Simulation summary

Formula & Symmetry & Case & experiment & Theory & Result \\
\hline
ordered Mg0.4Zn0.6O & #160 & under 4.5 GPa pressure & - & DFT-PBEsol & change in volume -3.062 % \\
AsGaInP & #6 & ε_biax = +3% in the (100) plane & - & DFT (LDA) & energy relative to the unstrained cell 18.95 meV/atom; mean in-plane stress, positive in tension 4.088 GPa \\
GaIn3S2Se2 & #156 & ε_biax = -1.5% in the (0001) plane & - & PBE+D3(BJ) & volume 26.1 Å³ per atom \\
cubic perovskite Br3CsPb & - & - & volume 40.45 Å³/atom (diffraction) & DFT (LDA) & volume 38.2 Å³ per atom \\